Computed values

PdTe2 in Pnnm
functional: DFT-r2SCAN
total magnetic moment per atom: 0.00 Bohr magnetons per atom

Al3 Ga1 Sb8 Te10 Zn12 in P1, #1
functional: r2SCAN+rVV10
ΔHf: -0.34 eV atom⁻¹

CaMn4O5 in P-1
functional: r2SCAN+U
ρ_calc: 4.92 g/cm3
decomposition energy ΔEd (compound minus competing phases): 10 meV/atom

N2 O5 Ta6 in I4/mmm, #139
functional: DFT-r2SCAN
total magnetic moment per atom: 0.00 Bohr magnetons per atom

Au4 O5 W1 in I4, #79
functional: r2SCAN+U
atomic volume: 15.3 A^3/atom

Al4 Bi1 In1 Sb4 in R3m, #160, wavelength: 940, thickness: 800, diameter: 10, bias: 2.8, gap: HSE06, bands: hse06
functional: HSE06, with r2SCAN's spin-orbit correction
calculated photodiode Eg: 0.96 eV

As2 Si3 Zn1 in P-3m1, #164
functional: r2SCAN+rVV10
calculated VBM–CBM gap: 0.00 eV

In1 S1 in P31m, #157
functional: DFT-r2SCAN
atomic volume: 25.8 A^3/atom
measured: In1 S1 (Pnnm): volume 23.29 Å³/atom (diffraction)

Be1 Li1 in Fd-3m, #227
functional: DFT-r2SCAN
ρ_calc: 1.19 g/cm3
decomposition energy ΔEd (compound minus competing phases): 241 meV/atom
cohesion energy: 2.45 eV atom⁻¹
DOS(EF): 0.31 per eV per atom

N2 Ta1 W1 in P-6m2, #187
functional: DFT-PBEsol
ρ_calc: 15.79 g/cm3
DOS(EF): 0.40 per eV per atom

B4 F25 Mg2 Sb3 in P1, #1
functional: r2SCAN+rVV10
calculated lowest direct bandgap: 5.08 eV

O1 Zn1 Zr2 in P6₃/mmc, #194
functional: DFT-r2SCAN
ρ_calc: 6.83 g/cm3
decomposition energy ΔEd (compound minus competing phases): 240 meV/atom
cohesion energy: 5.30 eV atom⁻¹
DOS(EF): 0.36 per eV per atom